compound  space group  case  method  remark  result  expt.
P₄Sr₃(010)  Fdd2  film thickness 12.9 Å  HSE  -  ionization energy 3.60 eV  -
VOCl  Pmmn  -  HSE  -  largest spin moment on one atom 1.875 μB  ordered moment = 1.3 μB (for V, roughly, at 2 K, by neutron diffraction, on a powder)
CaPd2Ge2  I4/mmm  -  MACE-MPA-0 (machine-learned potential)  -  formation energy -0.72 eV/atom  -
GeTi(0001)  P6₃/mmc  film thickness 15.2 Å  DFT-LDA  -  calculated band gap 0.00 eV  -
PSnSr  P4/nmm  neutral Sr vacancy (V_Sr), supercell of 24 atoms  GGA-PBEsol  doubtful: the average over energy may be far from the value at the Fermi level itself, and can even change the other way  density of states within about 0.4 eV of the Fermi level 0.323 states/eV per atom  -
GeNa₆Se  P6̄m2  neutral Na vacancy (V_Na) (11-fold site), supercell of 24 atoms  GGA-PBE  -  density of states within about 0.4 eV of the Fermi level 0.246 states/eV per atom  -
H₂NiO₂  P3̄m1  neutral H vacancy (V_H), +0.75% biaxial (0001) strain, 45-atom supercell, elemental reference states  rev-vdW-DF2  -  formation energy 0.99 eV  -
rutile-type silicon(IV) oxide(110)  -  film thickness 5.9 Å  HSE06@PBE  -  electron affinity 3.34 eV  SiO2 (phase not stated): electron affinity = 0.9 eV
Ba3SrSc2Nb2O12  P4mm  -  DFT-LDA  doubtful  mean electron effective mass 0.41 m_e  -
ordered CdSe₀.₅Te₀.₅(112̄0)  P3m1  film thickness 4.5 Å  PET-OMat-S (machine-learned potential)  -  surface energy 0.15 J/m2  -
wurtzite aluminium arsenide(112̄0)  P6₃mc  film thickness 8.1 Å  RPBE  -  ionization energy 5.34 eV  AlAs (F-43m): ionisation energy = 6 eV
CoNi3Si8  Pm-3m  Al substituting for Si, 6.25% Al  GGA-PBEsol  -  lattice constant a 5.363 Å; mean distance from the doped site to its 4 nearest neighbours 2.365 Å; change in volume per atom 0.379 %  -
C₂Hf₃N(001)  Immm  film thickness 9.7 Å  SevenNet-0 (machine-learned potential)  -  surface energy 3.21 J/m2  -
HfIrO₈Ru₂  Immm  N-for-O substitution (N_O) (next to 1 Hf and 2 Ru), 1 of 16 replaced  GGA-PBEsol  -  lattice constant a 6.124 Å; lattice constant b 6.532 Å; lattice constant c 6.606 Å; mean distance from the doped site to its 3 nearest neighbours 1.971 Å; change in volume per atom 0.582 %  -
WZ indium monophosphide(101̄0)  -  film thickness 3.6 Å  GGA-PBE  doubtful: it includes the strain energy of another functional's geometry  surface energy 0.42 J/m2  InP (F-43m): surface energy = 0.86 J/m² ((110) face, fracture surface energy)
ordered Ga₀.₄Al₀.₆P₀.₆As₀.₄(100)  Imm2  film thickness 7.9 Å  DFT-LDA  doubtful: it includes the strain energy of another functional's geometry  surface energy 0.96 J/m2  -